Computed values

MgTaN2 [R-3m]
functional: PBEsol
remark: without LO-TO splitting
highest zone-center phonon: 688 cm⁻¹

GaAl3Sb3As [Pmm2], under biaxial strain of +1.5% in the (100) plane
functional: PBE0-1/3
remark: without LO-TO splitting
highest zone-center phonon: 350 cm⁻¹

Rh4Sn3Pb5 [P-43m], +1.2% uniaxial strain along [110]
functional: PBEsol
remark: without LO-TO splitting
highest zone-center phonon: 158 cm⁻¹

Hg3SeTe2 [I-4m2], uniaxially strained by -2.25% along [100], zero transverse strain
functional: BEEF-vdW
remark: without LO-TO splitting
highest zone-center phonon: 137 cm⁻¹

Y4PAsBiSb [P2/m]
functional: HSE06
remark: without LO-TO splitting
highest zone-center phonon: 249 cm⁻¹

Ta8MnMo [P-1], at 10 GPa
functional: r2SCAN
remark: without LO-TO splitting
highest zone-center phonon: 261 cm⁻¹

CsAuF6 [R-3m], under biaxial strain of +0.5% in the (0001) plane
functional: PBEsol
remark: without LO-TO splitting
highest zone-center phonon: 615 cm⁻¹
observed: unstrained CsAuF6 (R-3): highest zone-centre phonon = 640 cm⁻¹ (powder, infrared absorption)

Li3SbS4 [I-42m]
functional: r2SCAN
remark: without LO-TO splitting
highest zone-center phonon: 380 cm⁻¹

KNa4Cl5 [R-3m]
functional: r2SCAN
remark: without LO-TO splitting
highest zone-center phonon: 245 cm⁻¹

La2Rh4ZnGe3 [P-4m2]
functional: PBEsol
remark: without LO-TO splitting
highest zone-center phonon: 257 cm⁻¹

SbAlF6 [R-3]
functional: PBEsol
remark: without LO-TO splitting
highest zone-center phonon: 589 cm⁻¹

K2PbSTe [P21/m], shear strain of +3.6% between the [100] and [010] directions
functional: r2SCAN
remark: without LO-TO splitting
highest zone-center phonon: 290 cm⁻¹

K2CdSiTe4 [I-42m], shear strain of +2.4% between the [110] and [001] directions
functional: PBEsol
remark: without LO-TO splitting
highest zone-center phonon: 335 cm⁻¹

YCo2Sn [I4/mmm], on the lattice of YRh2Sn
functional: HSE06
remark: without LO-TO splitting
highest zone-center phonon: 223 cm⁻¹

L12 TiRh3
functional: HISS+SOC
remark: without LO-TO splitting
highest zone-center phonon: 246 cm⁻¹

GaCl [C2/m], shear strain of +2.4% between the [100] and [010] directions
functional: MACE-MPA-0+D3(BJ) (machine-learned potential)
remark: doubtful: it relaxed to a cell whose proportions differ from the given one's by over 8%; without LO-TO splitting
highest zone-center phonon: 327 cm⁻¹

MgPd3Au2 [P-3m1]
functional: PBEsol
remark: without LO-TO splitting
highest zone-center phonon: 244 cm⁻¹

Sn2Se3S [Fmm2], at the lattice parameters of Pb2Se3S
functional: PET-OMAD-S (machine-learned potential)
remark: without LO-TO splitting
highest zone-center phonon: 331 cm⁻¹

Ni5PtB6 [Cm]
functional: PET-OMat-S (machine-learned potential)
remark: without LO-TO splitting
highest zone-center phonon: 741 cm⁻¹

W2TiSiC4 [P3m1], (0001) in-plane biaxial strain of +2%, no out-of-plane cell relaxation
functional: PBEsol
remark: without LO-TO splitting
highest zone-center phonon: 689 cm⁻¹

MgAgCu [P4/nmm]
functional: PBEsol
remark: doubtful: it relaxed to a cell whose proportions differ from the given one's by over 8%; without LO-TO splitting
highest zone-center phonon: 271 cm⁻¹

HgBe5S3Se3 [P3m1]
functional: PET-OMat-S+D3(BJ) (machine-learned potential)
remark: without LO-TO splitting
highest zone-center phonon: 638 cm⁻¹

HfZr2TiO8 [Cmm2]
functional: PBEsol
remark: without LO-TO splitting
highest zone-center phonon: 782 cm⁻¹

Cd2Hg2ZnSe5 [R3m], under biaxial strain of +2.4% in the (10-10) plane
functional: PBEsol
remark: without LO-TO splitting
highest zone-center phonon: 207 cm⁻¹